Simulation summary

[r2SCAN+rVV10] K2Ta3Re3Se6 in P-6: volume = 23 Å³/atom
[r²SCAN] BaPtSc2O5 in P4/mbm: net moment = 0.0 μB/atom
[GGA-PBE] CuAlTeS in Pnma: energy of formation = -0.5 eV/atom
[r2SCAN+U] Sr2TiMoO6 in I4/m: largest atomic moment = 1.02 μB, magnetisation = 0.00 T, lead of parallel spins over the best other order = -65.3 meV per magnetic atom
[r²SCAN] NaMn2AsSe in P3m1: largest atomic moment = 4.12 μB, magnetisation = 0.00 T, lead of parallel spins over the best other order = -288 meV per magnetic atom
[GGA-PBE] NaZn4Bi3 in R-3m: density = 6.86 g/cm³, energy above competing phases = 103 meV/atom, cohesive energy = 1.62 eV/atom, states at Fermi level = 0.19 per eV per atom
[r²SCAN] RbLuS2 in P6_3/mmc: density = 5.16 g/cm³, energy above competing phases = -196 meV/atom, cohesive energy = 4.85 eV/atom
[GGA-PBE] NbC2 in P6/mmm: energy of formation = 0.8 eV/atom
[HSE] CoMnS2 in Pmc21: calculated band gap = 2.0 eV
[r²SCAN] Sc2MgGe2 in P4/mbm: bulk modulus = 86 GPa
[r2SCAN+rVV10] Ba2EuO3 in P-3m1: net moment = 0.0 μB/atom
[r2SCAN+U+rVV10] Mn(HPO4)(OH) in Cc: net moment = 0.0 μB/atom
[r²SCAN] PbZrF8 in P422: volume = 11 Å³/atom
[r²SCAN] NbVO4 in I4_1md: net moment = 0.3 μB/atom
[r2SCAN+rVV10] CrO2F2 in P2_1/c: density = 3.31 g/cm³, energy above competing phases = 115 meV/atom, cohesive energy = 4.27 eV/atom
[r2SCAN+U] LiCr(BF4)F2 in P-1: density = 2.45 g/cm³, energy above competing phases = 85 meV/atom
[r²SCAN] LiAgF4 in I4/mcm: density = 4.51 g/cm³, energy above competing phases = 32 meV/atom, cohesive energy = 3.18 eV/atom
[r²SCAN] SnMo4O6 in P4/mbm: energy of formation = -1.7 eV/atom
[HSE] Na2PtH4 in I4/mmm: volume = 13 Å³/atom; vs measured: volume 13.49 Å³/atom (diffraction)
[optB86b-vdW] Pb2SnIF5 in Cm: calculated excess of a free layer's least direct gap over its band gap = 0.37 eV, depth of a free layer's highest filled level below the vacuum's = 6.04 eV, step in the vacuum level across a free layer = 1.41 eV, calculated excess of a free layer's band gap over the crystal's = 0.13 eV, net moment of a free layer = 0 μB per nm²
[HSE] cubic perovskite CsHgF3: calculated least direct gap = 4.96 eV
[r²SCAN] K3Au4Te4 in P-6m2: volume = 34 Å³/atom
[r2SCAN+rVV10] BiAs3Te6 in R-3m: density = 6.70 g/cm³, energy above competing phases = 30 meV/atom, cohesive energy = 2.72 eV/atom
[r2SCAN+rVV10] W3O4Cl8 in P1: volume = 22 Å³/atom